monoclinic BiCrO3: theory against experiment

Band gap
- calculated, r2SCAN+rVV10: 1.52 eV
- calculated, r2SCAN: 1.64 eV
- calculated, HSE06: 2.88 eV
- calculated, PBE: 0.70 eV
- calculated, r2SCAN+U: 2.01 eV
- expt.: 2.7 eV (approximate value)
- expt.: 1.4 eV (monoclinic distorted perovskite, powder, soft X-ray emission and absorption)

Volume
- calculated, r2SCAN+U: 11.91 Å³/atom
- calculated, PBE: 12.08 Å³/atom
- calculated, r2SCAN+rVV10: 11.7 Å³/atom
- calculated, r2SCAN: 11.85 Å³/atom
- expt.: 11.79 Å³/atom (130 K, diffraction)

Néel temperature
- calculated, r2SCAN+U: 67 K
- expt.: 111 K (monoclinic C2/c, dc magnetic susceptibility)

Net moment
- calculated, PBE: 0 μB/atom
- calculated, r2SCAN: 0 μB/atom
- calculated, r2SCAN+U: 0 μB/atom
- calculated, r2SCAN+rVV10: 0 μB/atom
- expt.: 0.01 μB (saturation moment per atom, in a saturating field, approximate weak net moment of antiferromagnet, below 120 K)

Density
- calculated, PBE: 8.49 g/cm³
- calculated, r2SCAN+U: 8.62 g/cm³
- calculated, r2SCAN+rVV10: 8.77 g/cm³
- calculated, r2SCAN: 8.66 g/cm³
- expt.: 8.715 g/cm³ (perovskite, from unit-cell volume)

Curie-Weiss temperature
- calculated, r2SCAN+U: -96 K
- expt.: -351 K (C2/c, fit 250-400 K, Curie-Weiss fit)